Calculated properties

compound & symmetry & case & theory & remark & result & experimental value \\
\hline
Sc2AlN3 (scandium aluminum nitride) & #71 & [001], [100] shear strain component = +2.25% & PBEsol & - & softest optical mode frequency at q = 0 (negative if unstable) 123.1 cm^-1 & - \\
TaNb5N6 & P-6m2 & +1.2% biaxial strain in the (0001) plane & PW91 & - & N(E) within ~0.4 eV of E_F 0.226 states/eV per atom & - \\
barium titanate (BaTiO3) & #63 & at 4 GPa & PBEsol & - & volume 12.6 A^3/atom & BaTiO3 (R3m) at ambient pressure: volume 12.84 Å³/atom (diffraction) \\
greenockite (cadmium sulfide) & - & (0001) biaxial strain, ε = -0.75% & PBE & doubtful & direction-averaged optical dielectric constant 6.182; directionally averaged long-wavelength refractive index 2.486 & unstrained CdS (wurtzite, P63mc): electronic permittivity 5.4, refractive index 2.529 \\
WMoP2I2 & #26 & at 4 GPa & r2SCAN+D3(BJ) & - & volume 20.7 A^3/atom & - \\
ordered Hf0.75Ti0.25O2 & #115 & using the Hf3ZrO8 cell parameters & PBEsol & - & mean NN distance 2.028 Å; mean distance between the titanium site and the 4 closest atoms 1.994 Å & - \\
CuScF2Br2 & P4mm & on the lattice of CuScF2Cl2 & BLYP & - & N(E) within ~0.2 eV of E_F 0.129 states/eV per atom & - \\
ordered ZnS0.5Se0.5 & #115 & ε_biax = +3% in the (100) plane, all other strains zero & PBE0@PBE & - & calculated energy gap 3.09 eV & - \\
Sm9Co5Si8 (samarium cobalt silicide) & #71 & - & PBE & 4f levels left out & calculated gap between occupied and unoccupied bands at the sampled k-points (may overestimate the band gap, reported as 0 below 0.1 eV) 0.00 eV & - \\
BiIn2GaO6 & R3 & - & MACE-MPA-0 (machine-learned potential) & without LO-TO splitting & highest Γ-point phonon frequency 560 cm^-1 & - \\
Y2Re4SiGeC2 & #38 & - & WC & - & N(E) within ~0.2 eV of E_F 0.470 states/eV per atom & - \\
zinc germanium nitride (ZnGeN2) & #160 & - & PET-OMat-S+D3(BJ) (machine-learned potential) & - & K_0 149 GPa & - \\
GeTiO4 & Cmmm & - & MACE-MPA-0 (machine-learned potential) & - & softest optical mode frequency at q = 0 (negative if unstable) 107.6 cm^-1 & - \\
MnCoSb4 (manganese cobalt antimonide) & #10 & ε_[100] = -2%, uniaxial & PBEsol & - & longest Mn–X distance (X = first-shell neighbor) 2.603 Å; average transverse strain 0.963 % & - \\
HfMnSi & Pnma & - & PBEsol & - & volume 14.6 A^3/atom & - \\
Ge5Si2C3 & #160 & [0001], [11-20] shear strain component = +3.6% & r2SCAN & - & N(E) within ~0.2 eV of E_F 0.163 states/eV per atom & - \\